First-principles data

crystal & symmetry & system & expt. & method & remark & result \\
\hline
LuCuO$_2$ & P6$_3$/mmc & Ti dopant on a Lu site (TiLu), 1 in 8 & - & MS-PBEl & doubtful: it includes the strain energy of another functional's geometry & ΔE$_{sub}$ 1.93 eV \\
SrZn$_2$Sn$_2$ & P2$_1$/m & - & - & r2SCAN meta-GGA & - & cell length a 4.654 Å; b 4.601 Å; unit-cell parameter c 11.32 Å; theoretical density 6.244 g/cm³; mean nearest-neighbor separation 2.842 Å; ∠(a, c) of the conventional cell 90.84 degrees \\
ordered GeS$_{0.5}$Te$_{0.5}$ & Pmc2$_1$ & freestanding sheet, 4 layers & - & SG4 & doubtful: the result may have an error that comes from the set-up or the analysis & effective mass of electrons 0.52 m0 \\
BeTlBr$_3$ & C2/m & - & - & GGA-PBEsol & - & formation energy from the elements -1.07 eV per atom \\
CaSi2O5 & P-1 & - & formation enthalpy = -2483 kJ/mol (by high-temperature oxide melt calorimetry) & SCAN+rVV10 & doubtful: it includes the strain energy of another functional's geometry & formation energy from the elements -3.24 eV per atom \\
RhNi$_2$Al$_3$ & P4/mmm & - & - & MACE-MPA-0 (machine-learned potential) & - & volume per atom 12.5 Å^3/atom \\
AuAgIn4 & P4/mmm & (101) surface, 3.8 Å film & - & r2SCAN meta-GGA & - & specific surface energy 0.56 J/m² \\
BaZnO2 & Pnma & - & - & r2SCAN+D3(BJ)-ATM & - & calculated widest band gap in the vicinity of the Fermi level 2.913 eV; calculated gap between the highest occupied and lowest unoccupied levels 2.913 eV \\
V$_3$S$_4$ (trivanadium tetrasulfide) & P6$_3$/m & Mn dopant on a vanadium site (Mn$_{\mathrm{V}}$), 1 in 12 & - & GGA-PBEsol & doubtful: it relaxed to a cell whose proportions differ from the given one's by over 8% & mean density of states in a window of roughly ±0.4 eV centred on E$_F$ 0.579 states/eV per atom; spin polarization ratio near the Fermi energy 2.92 %; net spin magnetisation per cell 1.032 μB; highest spin moment of any atom 1.163 μB \\
VIrCuGa & - & (110) film, about 10 Å thick & - & r2SCAN meta-GGA & - & total magnetic moment per atom 0.20 μ_B/atom \\
AuInSb & P3m1 & (11-20) surface, 10.1 Å film & - & r2SCAN meta-GGA & - & work function Φ 4.54 eV \\
LaFeSn$_3$ & I4mm & (100) surface, 9.3 Å film & - & r2SCAN meta-GGA & doubtful & work function Φ 3.95 eV \\